[PBEsol] hexagonal NTi3 in P6322: average DOS within approximately ±0.2 eV of the Fermi level = 0.579 states/eV per atom, shear modulus (VRH average) = 76.09 GPa, Young's modulus (Voigt–Reuss–Hill average) = 198.6 GPa, stiffness matrix element C11 = 264.6 GPa, stiffness matrix element C12 = 134.7 GPa, stiffness matrix element C13 = 102.4 GPa
[AM05] orthorhombic Au2CaGa4Y in Amm2: average DOS within approximately ±0.2 eV of the Fermi level = 0.247 states/eV per atom
[PBEsol] NbAl in Cm: average DOS within approximately ±0.2 eV of the Fermi level = 0.617 states/eV per atom, polarization-averaged intraband plasma energy = 2.285 eV, ρ_0λ averaged over transport directions = 24.94 10⁻¹⁶ Ω m²
[BLYP] hexagonal AgBaSi in P63/mmc: average DOS within approximately ±0.2 eV of the Fermi level = 0.942 states/eV per atom
[PBEsol] Ge3Si2C in P3m1: average DOS within approximately ±0.2 eV of the Fermi level = 0.092 states/eV per atom, shear modulus (VRH average) = 57.78 GPa, Young's modulus (Voigt–Reuss–Hill average) = 143.4 GPa, stiffness matrix element C11 = 163.8 GPa, stiffness matrix element C12 = 56.40 GPa, stiffness matrix element C13 = 43.89 GPa
[vdW-DF3-opt2] trigonal C2NTaTi2 in P3m1: average DOS within approximately ±0.2 eV of the Fermi level = 0.348 states/eV per atom
[PBEsol] HfZrAg2 in P4mm: average DOS within approximately ±0.2 eV of the Fermi level = 0.538 states/eV per atom, mean Fermi velocity ⟨v_F⟩ = 4.791 10⁵ m/s, shear modulus (VRH average) = 56.21 GPa, Young's modulus (Voigt–Reuss–Hill average) = 147.0 GPa, stiffness matrix element C11 = 170.7 GPa, stiffness matrix element C12 = 106.1 GPa
[r²SCAN-L] rhombohedral NY2 in R-3m: average DOS within approximately ±0.2 eV of the Fermi level = 0.929 states/eV per atom
[rev-vdW-DF2] tetragonal HfMo3Nb2 in P4/mmm: average DOS within approximately ±0.2 eV of the Fermi level = 1.052 states/eV per atom
[AM05+SOC] cubic AlMnRuW in F-43m: average DOS within approximately ±0.2 eV of the Fermi level = 0.301 states/eV per atom
[MS0] cubic Mo3Nb in Fm-3m: average DOS within approximately ±0.2 eV of the Fermi level = 0.529 states/eV per atom, mean Fermi velocity ⟨v_F⟩ = 7.004 10⁵ m/s
[r2SCAN] tetragonal Au2CuIn in P4/mmm, same cell size and shape as PdAu2In: average DOS within approximately ±0.2 eV of the Fermi level = 0.293 states/eV per atom, mean Fermi velocity ⟨v_F⟩ = 12.17 10⁵ m/s
[vdW-DF3-opt1] tetragonal BaCaIn2O2Sr4 in I4/mmm: average DOS within approximately ±0.2 eV of the Fermi level = 0.801 states/eV per atom
[PBEsol] cubic Ag5La in F-43m: average DOS within approximately ±0.2 eV of the Fermi level = 0.540 states/eV per atom, shear modulus (VRH average) = 29.34 GPa, Young's modulus (Voigt–Reuss–Hill average) = 79.88 GPa, stiffness matrix element C11 = 132.5 GPa, stiffness matrix element C12 = 77.51 GPa, stiffness matrix element C44 = 30.65 GPa
[BEEF-vdW] KAg2SbSe4 in I-42m: average DOS within approximately ±0.2 eV of the Fermi level = 0.024 states/eV per atom
[LDA (VWN)] TiPd5P in P4/mmm: average DOS within approximately ±0.2 eV of the Fermi level = 0.590 states/eV per atom
[HSE06+D3(BJ)] trigonal S3TeVW in P3m1: average DOS within approximately ±0.2 eV of the Fermi level = 0.091 states/eV per atom, spin polarization P close to the Fermi level = 45.76 %, shear modulus (VRH average) = 49.16 GPa, Young's modulus (Voigt–Reuss–Hill average) = 118.8 GPa, stiffness matrix element C11 = 204.7 GPa, stiffness matrix element C12 = 34.27 GPa
[AM05] LaPt2As2 in I4/mmm: average DOS within approximately ±0.2 eV of the Fermi level = 0.466 states/eV per atom
[r2SCAN] tetragonal Mn4NiPd3 in P4/mmm: average DOS within approximately ±0.2 eV of the Fermi level = 0.280 states/eV per atom, spin polarization P close to the Fermi level = -11.36 %, maximum spin magnetic moment on a single atom = 4.226 μB
[r²SCAN+SOC] Hf2ZrTaSi2 in Fmm2: average DOS within approximately ±0.2 eV of the Fermi level = 0.400 states/eV per atom
[PBEsol] tetragonal Au2Mn in I4/mmm: average DOS within approximately ±0.2 eV of the Fermi level = 0.312 states/eV per atom, mean Fermi velocity ⟨v_F⟩ = 8.062 10⁵ m/s, spin polarization P close to the Fermi level = -0.68 %, maximum spin magnetic moment on a single atom = 3.867 μB [experiment: ordered moment = 3.6 μB (powder, for Mn, 0 K, neutron diffraction)]
[HSE06] cubic AsNiRh in F-43m: average DOS within approximately ±0.2 eV of the Fermi level = 0.397 states/eV per atom, mean Fermi velocity ⟨v_F⟩ = 5.659 10⁵ m/s
[HSE06] orthorhombic PdPtW in Cmcm, +3.6% isotropic strain within the (100) plane: average DOS within approximately ±0.2 eV of the Fermi level = 0.515 states/eV per atom, E(ε) − E(0) = 66.84 meV/atom, avg. in-plane stress (+ = tension) = 18.84 GPa
[LAK] orthorhombic Ru3Sc2Si3Ti in Amm2: average DOS within approximately ±0.2 eV of the Fermi level = 0.318 states/eV per atom